We ran DFT (LDA) on TaRu₅ (space group P4/mmm, No. 123) and found that its D(E) averaged from about 0.2 eV below to about 0.2 eV above EF is 0.997 states/eV per atom.
We ran rev-vdW-DF2 on NaAgPtF6 (space group P312) (remark: doubtful) and found that its conduction-band effective mass is 3.42 m₀.
We ran DFT-PBEsol on ZnTe (space group I4/m, No. 87) and found that its calculated band-gap energy is 1.14 eV. When ZnTe (F-43m) is measured, the band gap is 2.26 eV.
We ran DFT (r2SCAN) on ScPdCuGe2 (space group I-4m2) (-2.4% biaxial strain in the (001) plane) and found that its D(E) averaged from about 0.2 eV below to about 0.2 eV above EF is 0.350 states/eV per atom, its E_strained − E_unstrained is 9.620 meV atom⁻¹ and its avg. in-plane stress (+ = tension) is -4.082 GPa.
We ran DFT-PBEsol on MgAsO₃ (space group R-3, No. 148) and found that its B0 is 165 GPa.
When GeZr₂S₃Se₃ (space group P3m1, No. 156) ((10-10) biaxial strain, ε = -1.5%) is calculated with HISS, the calculated band-gap energy is 0.77 eV.
When Y₂Si₂CN₆ (space group Immm, No. 71) is calculated with DFT-PBEsol, the heat of formation is -0.84 eV per atom.
We ran hybrid DFT (HSE06) on L21 Zr₂TiAl (remark: doubtful; without LO-TO splitting) and found that its highest Γ-point phonon frequency is 278 1/cm.
When In2B5N6P (space group R3m) is calculated with DFT (r2SCAN), the ρ_calc is 5.108 g/cm3, the average distance from each atom to its closest neighbor is 1.652 Å, the unit-cell edge length a is 2.928 Å, the c-axis length is 52.37 Å and the ⟨d⟩ from the In site to its 4 NNs is 2.077 Å.
When KPH₂ (space group Imm2, No. 44) is calculated with evGW0@r2SCAN, the calculated minimum vertical band gap is 4.502 eV.
We ran PET-OMAD-S (machine-learned potential) on 2H-InAs ((0001) biaxial strain, ε = -1.5%) and found that its E_strained − E_unstrained is 4.480 meV atom⁻¹ and its avg. in-plane stress (+ = tension) is -1.717 GPa.
We ran DD-r2SCANH on Sc₂In₂AlN₅ (space group R3m, No. 160) (P = 8 GPa) and found that its calculated minimum vertical band gap is 3.888 eV.